Simulation summary

At the PBEsol+U+V level, Ca4FeO5 [Cm] (element: Fe) shows an average linear-response Hubbard U of 6.57 eV, a mean linear-response V (metal–ligand) of 0.74 eV and a d-projected weight at the valence-band maximum (VBM) within PBEsol+U+V of 25 %.
At the B3LYP level, double perovskite La<sub>2</sub>NiMnO<sub>6</sub> [P2<sub>1</sub>/c] shows a calculated direct band gap of 3.80 eV and a D<sub>calc</sub> of 6.73 g/cm3.
At the r²SCAN level, Na4TiO4 [P-1] shows a net magnetization of 0.00 μ_B/atom.
At the r2SCAN+rVV10 level, PbICl [P-62m] shows an incompressibility of 37 GPa.
In the lab, CaRh2O4 (Pnma) shows a volume of 10.48 Å³/atom (diffraction). At the r²SCAN level, CaRh<sub>2</sub>O<sub>4</sub> [Pnma] shows a V/N of 10.8 A^3/atom.
According to r²SCAN, scheelite-type BaWO<sub>4</sub> [I4<sub>1</sub>/a] has a V/N of 16.8 A^3/atom.
At the r2SCAN+rVV10 level, Cu<sub>2</sub>MnGa [P4/nmm] shows a D<sub>calc</sub> of 8.14 g/cm3, a signed distance to the hull of all other phases (positive above) of 50 meV atom⁻¹, a cohesive energy of the solid of 3.81 eV per atom and a N(E<sub>F</sub>) of 0.37 per eV per atom.
According to GGA-PBE, L21 Co<sub>2</sub>TaGa has an E<sub>form</sub> of -0.35 eV per atom.
At the r²SCAN level, ZrV<sub>2</sub>H<sub>5</sub> [I4<sub>1</sub>/amd] shows a maximum on-site magnetic moment of 0.11 μB, a μ<sub>0M</sub> of 0.07 T, a magnitude of the spin polarization at the Fermi level of 12 % and an energy of the lowest non-ferromagnetic order relative to the ferromagnetic state of 1 meV per magnetic atom.
As measured, CdGa2Se4 (I-4) has a volume of 25.28 Å³/atom (diffraction). According to HSEsol, defect chalcopyrite CdGa<sub>2</sub>Se<sub>4</sub> [I-4] has a V/N of 25.2 A^3/atom.
According to r2SCAN+U, NiV<sub>2</sub>O<sub>6</sub> [P4<sub>2</sub>/mnm] has a maximum on-site magnetic moment of 1.64 μB, a μ<sub>0M</sub> of 0.00 T and an energy of the lowest non-ferromagnetic order relative to the ferromagnetic state of -3 meV per magnetic atom.
According to GGA-PBE, Ba3ScSe4Cl [I4/mcm] has a net magnetization of 0.00 μ_B/atom.